Computed values

1. orthorhombic PbAlO$_{4}$B [#62]: B3LYP theoretical bandgap 4.7 eV
2. α-PtTi: HSEsol V/N 15 Å³/atom; vs expt.: PtTi (Pm-3m): volume = 16.26 Å³/atom (diffraction)